La4K5Si4O16F in I-4 by r2SCAN -> mean atomic volume 14.5 Å3/atom
TaRhSi in Pnma by r2SCAN -> mean atomic volume 14.5 Å3/atom [experiment: volume = 14.51 Å³/atom (diffraction)]
TlAuC4N4 in I4_1/a by r2SCAN -> mean atomic volume 19.3 Å3/atom
LiBH4 in Cc by r2SCAN -> mean atomic volume 8.3 Å3/atom
inverse perovskite InSc3N by r2SCAN -> mean atomic volume 17.7 Å3/atom [experiment: volume = 17.60 Å³/atom (diffraction)]
K-Ti-Bi compound KTi3Bi5 in P6/mmm by r2SCAN -> mean atomic volume 30.1 Å3/atom
potassium bismuth niobium oxide (KBi2NbO6) in P-3 by HSE06 -> mean atomic volume 20.7 Å3/atom
NaGeAsS in P3m1 by r2SCAN -> mean atomic volume 23.6 Å3/atom